hafnium tin telluride (HfSnTe4), atomically thin sheet by optB88-vdW (remark: doubtful) => work function φ 5.35 eV
orthorhombic KNO3 in Pmmn, P21/c before relaxation by DFT (LDA) => average volume per atom 12.2 Å³/atom [experiment: KNO3 (R3m): volume = 15.92 Å³/atom (diffraction)]
K3LiO2 in Pn-3m, at 8 GPa by PET-OMat-S (machine-learned potential) => average volume per atom 16.9 Å³/atom
orthorhombic Na2Se5Si2 in Cmcm, -1.5% (100) biaxial strain by DFT-PBEsol => longest center-to-vertex distance in the Na coordination polyhedron 3.124 Å, lattice strain perpendicular to the (100) planes 1.248 %
Na2NiO2 in I4/mmm by MACE-MPA-0 (machine-learned potential) (remark: doubtful: it relaxed to a cell whose proportions differ from the given one's by over 8%) => average volume per atom 20.1 Å³/atom [experiment: Na2NiO2 (Cmc21): volume = 11.84 Å³/atom (diffraction)]
trigonal SSe3Te2Zn6 in P3m1 by Stillinger-Weber (force field) => compression modulus 84 GPa
cubic barium lead titanium oxide (BaPbTi2O6) in Fm-3m, pressure: 8 GPa by AM05 => theoretical bandgap energy 1.81 eV
thallium iodide (TlI), atomically thin sheet, +2% equibiaxial in-plane strain by DFT-PBE => electron effective mass m* 0.31 m_0
ZrMo2NbN4 in Cmmm by DFT-PBEsol => average volume per atom 10.4 Å³/atom
rhombohedral silver copper technetium chloride (AgCuTcCl6) in R3 by rVV10 => formation energy from the elements -0.72 eV atom⁻¹
NaMn8O13 in R-3 by PBE+U => magnetic moment 1.41 Bohr magnetons per atom
orthorhombic intermetallic AuAg2Sn in Pmm2, +1.6% (010) biaxial strain by DFT-PBE => electronic density of states near the Fermi level (within about 0.2 eV) 0.297 states/eV per atom
rhombohedral CSiTaTi in R3m by LAK (remark: doubtful: it includes the strain energy of another functional's geometry) => formation energy from the elements -0.52 eV atom⁻¹
tetragonal C2HfSi in P-4m2 by DFT-PBEsol (remark: without LO-TO splitting) => highest phonon wavenumber at q = 0 (without LO–TO splitting) 747 cm^-1
hexagonal O7P2Si in P6_3/m, -1% (0001) biaxial strain by HSE06@PBE => theoretical minimum direct energy gap 8.204 eV
rhombohedral BaTiO3 in R3m, +2% biaxial strain in the (0001) plane by GW (G₀W₀@LDA) => theoretical minimum direct energy gap 4.991 eV [experiment: unstrained BaTiO3 (tetragonal, P4mm): smallest direct gap = 3.13 eV (single crystal, 298 K, from k^2 extrapolation, optical absorption edge)]